Computed values

Compound, Space group, Case, Method, Remark, V/N [Å3/atom], lab value
Al2Ir3Mn, "P-3m1, #164", pressurized to 15 GPa, DFT (PBEsol), -, 12.7, -
Bi4CsTe6, "C2/m, #12", -, DFT (r2SCAN), -, 38.2, "volume = 36.49 Å³/atom (293 K, diffraction)"
Ca2Al3Ga5, Amm2, -, DFT (PBEsol), -, 20.2, -
SrCaNI, P-6m2, P3m1 order with 100% unlike pairs, hybrid DFT (HSE06), -, 24.8, -
BrINa2, "P4/mmm, #123", -, hybrid DFT (HSE06), -, 30.9, -
Co2Ni5Sn, "I4/mmm, #139", pressurized to 5 GPa, HSE03, doubtful, 11.7, -
Ca2InIr4Si3, "P-4m2, #115", -, hybrid DFT (HSE06), -, 17.6, -
FeV2, "P-3m1, #164", -, DFT (r2SCAN), "doubtful: a missing or small moment may come from starting with too little spin, or none", 12.1, -
Co3Ru2Si10, "R-3m, #166", pressurized to 10 GPa, DFT (r2SCAN), -, 12.8, -
S3SeW2, "R3m, #160", "biaxial ε∥ = -1.2%, (0001) plane", PET-MAD-S 1.6+D3(BJ) (machine-learned potential), -, 18.2, -
YMnCuAs2, I-4m2, -, DFT (PBEsol), not the ground state, 16.9, -
cubic BaO3Ti, -, pressurized to 4 GPa, rigid-ion Morse (force field), -, 12.5, BaO3Ti (Pm-3m) at ambient pressure: volume = 12.87 Å³/atom (diffraction)